Computed values

Br3 Cu2 I3 Te1 [#1] by r²SCAN+D3(BJ) (remark: doubtful) → hole eff. mass (directional harmonic avg.) 0.854 m_0
Be7 Cd1 S5 Se3 [#156], +1% biaxial strain in the (0001) plane by DFT (PBEsol) → strain energy 1.812 meV atom⁻¹, average in-plane stress (σ_xx + σ_yy)/2 (tensile > 0) 1.751 GPa
AlSeCl7 [P1] by r²SCAN+D3(BJ) → cell volume per atom 27 Å³/atom [experiment: volume = 28.02 Å³/atom (diffraction)]
In4SiGe3P4 [Cm] by DFT (PBEsol) → compression modulus 67 GPa
Cs2LiScCl6 [Fm-3m], at 1 GPa by AM05 → relative permittivity ε_r (electronic contribution, averaged over directions) 3.220, zero-frequency electronic refractive index (directional average) 1.794, birefringence Δn (n_e − n_o) 0.000
1T-SnSe2 [P-3m1], +3% uniaxial strain along [11-20] by DFT (LDA) → strain energy 6.050 meV atom⁻¹, uniaxial stress σ (positive in tension) 2.539 GPa
Cs2Ba2AsSb [P4mm], at 1 GPa by DFT (PBEsol) → lowest ω_opt(Γ) (< 0 if imaginary) 25.20 cm⁻¹
Ca4 Cd1 Se6 Sr1 [#12] by hybrid DFT (HSE06) → theoretical energy band gap 2.9 eV
Au1 Ga6 La1 [#123] by DFT (r2SCAN) (remark: without LO-TO splitting) → highest optical phonon frequency at Γ 251 cm⁻¹
Mo1 Pt6 Zn1 [#123] by DFT (PBEsol) → intrinsic resistivity at 300 K 27 micro-ohm cm
Ga1 O1 [#71], +4.5% biaxial strain in the (001) plane, other dimensions held by hybrid DFT (HSE06) → theoretical energy band gap 2.3 eV
S1 Te1 W1 [#160], -1% biaxial strain in the (0001) plane by r²SCAN+D3(BJ) (remark: without LO-TO splitting) → highest optical phonon frequency at Γ 410 cm⁻¹
H6 K2 Sn1 [#225] by DFT (PBEsol) → cell volume per atom 15 Å³/atom
Ba3 Bi2 Fe1 O9 [#164], at 6 GPa by DFT (r2SCAN) → lattice parameter a 5.863 angstrom, lattice constant c 7.206 angstrom, mass per unit volume 7.972 g cm⁻³, mean distance to the closest neighbouring atom 2.218 angstrom, minimum first-shell distance around Fe 1.983 angstrom, maximum first-shell Fe–neighbour separation r_max 1.983 angstrom
AuCuSn [Imm2] by hybrid DFT (HSE06) → cell volume per atom 19 Å³/atom
Cu1 Mg1 Pd1 Si1 [#216] by DFT (PBEsol) → stiffness matrix element C44 47.96 GPa, polycrystalline Poisson's ratio ν (Hill average) 0.400, longitudinal acoustic velocity (polycrystalline average) 5.019 km/s, polycrystalline transverse sound velocity 2.045 km/s, Θ_D (elastic) 287.9 K